First-principles data

Task: estimate the r2SCAN+rVV10 result for K4AgTe3 (I4/mcm, tetragonal).
Answer: bulk modulus 25 GPa

Task: estimate the r2SCAN+U result for magnesium tungstate (MgWO4) (C2/m, monoclinic).
Answer: bulk modulus 126 GPa
When MgWO4 (wolframite, P2/c) is measured, the bulk modulus is 160 GPa (powder, high-pressure x-ray diffraction).

Q: What does r²SCAN give for LiNb5C4O2 (P-3m1)?
A: The bulk modulus is 211 GPa.

Task: estimate the r²SCAN result for LiCa4GaAs4 (Cm).
Answer: bulk modulus 46 GPa